At the LAK level, Sr2RuPbO6 (I4/m) shows a density of states at the Fermi level of 0.189 states/eV per atom, a spin polarisation near the Fermi level of 17.00 % and a largest spin moment on one atom of 1.942 μB.
According to PBE+U, EuPt5Bi (R-3) has a volume of 20 Å³/atom.
According to GFN1-xTB (tight binding), CGeSi4 (Imm2) has a lowest optical phonon at the zone centre (negative if imaginary) of 104.9 cm⁻¹.
At the HSEsol level, arsenopyrite FeAsS ((100) in-plane biaxial strain of -4.5%) (remark: doubtful) shows a computed band gap of 1.3 eV. As measured, unstrained FeAsS (P21/c) has a band gap of 0.78 eV.
According to r²SCAN, BaCaTi2O6 (Imm2) has a mean electron effective mass of 0.92 m_e.
According to MACE-MPA-0 (machine-learned potential), HfTa2NbN4 (P3m1) (ordering with P3m1 symmetry, 10% of pairs unlike) has a shear modulus (Hill average) of 168.0 GPa, a Young's modulus (Hill average) of 430.6 GPa, an elastic constant C11 of 614.3 GPa, an elastic constant C12 of 244.7 GPa, an elastic constant C13 of 196.8 GPa and an elastic constant C33 of 486.2 GPa.
At the PBE+D3(BJ) level, ZrSnS3Se (P3m1) shows a volume of 23 Å³/atom.
At the HSE06@PBE level, Ba2ZnBi2 (Ibam) (+3% biaxial strain in (010), no Poisson relaxation) (remark: doubtful: the step to a band edge, which was taken from another method's bands, may not hold here) shows a computed band gap of 0.5 eV.
According to PBE+U, Li4CrVO6 (C2/c) has a volume of 9 Å³/atom.
According to non-SCC DFTB (tight binding), 6H-SiC (relaxed from P63mc) has a volume of 11 Å³/atom. In the lab, it shows a volume of 10.36 Å³/atom (6-layer polytype, diffraction).
At the DFT-LDA level, Mo4SSeTe6 (P3m1) ((0001) in-plane biaxial strain of +1.6%) shows a volume of 23 Å³/atom.
At the HSE level, Al2CO (P-6m2) shows a computed smallest direct gap of 2.949 eV.
At the TASK level, K3TeF (Pm-3m) ((001) in-plane biaxial strain of -2.4%) shows a mean electron effective mass of 0.45 m_e.
At the GGA-PBE level, B19′ NiTi ((010) in-plane biaxial strain of -1.5%) shows a lattice constant a of 2.883 Å, a lattice constant b of 4.086 Å, a lattice constant c of 4.849 Å, a density of 6.483 g/cm³, a mean distance to the nearest neighbour of 2.515 Å and a shortest distance from Ni to its first shell of neighbours of 2.515 Å. Measurements on NiTi (P21/m) find a = 2.898, b = 4.108, c = 4.646 Å (on the paper's own axes). Measurements on unstrained NiTi (low-temperature phase, P21/m) find a density of 6.45 g/cm³ (Nitinol, near-equiatomic).
At the r2SCAN+D3(BJ) level, NbMo2WSe8 (Pmm2) (+1.5% biaxial strain in (010), no Poisson relaxation) shows a mean distance to the nearest neighbour of 2.546 Å, a shortest distance from Mo to its first shell of neighbours of 2.540 Å and a longest distance from Mo to its first shell of neighbours of 2.554 Å.
At the PET-OMat-S (machine-learned potential) level, GeNbCSn (Pmm2) (remark: doubtful: it relaxed to a cell whose proportions differ from the given one's by over 8%) shows a formation energy of 0.5 eV/atom.
According to DFT-LDA, PdCu2O4 (I41/a) has a volume of 10 Å³/atom.
According to DFT-LDA, CoSb6Te2 (P-62m) has a density of states at the Fermi level of 0.632 states/eV per atom.
According to AM05, TiW6 (Fmmm) has a density of states within about 0.2 eV of the Fermi level of 0.586 states/eV per atom.
According to GGA-PBE, GeSi2C2Sn (Imm2) has a formation energy of 0.4 eV/atom.
At the DFT-LDA level, W4S3Se5 (P3m1) (under uniaxial strain of +1.5% in the [0001] direction) shows a computed smallest direct gap of 0.952 eV.
According to MACE-MPA-0 (machine-learned potential), Ba2PbNbO6 (P4/mmm) has an elastic constant C44 of 42.85 GPa, a Poisson's ratio (Hill average) of 0.298, a longitudinal speed of sound in a polycrystal of 5.193 km/s, a transverse speed of sound in a polycrystal of 2.787 km/s and an elastic Debye temperature of 365.2 K.
According to r²SCAN, In2GaAlO6 (P-6m2) has a volume of 11 Å³/atom.
At the DFT-LDA level, NbWCN (Pmn21) shows a computed band gap of 0.0 eV.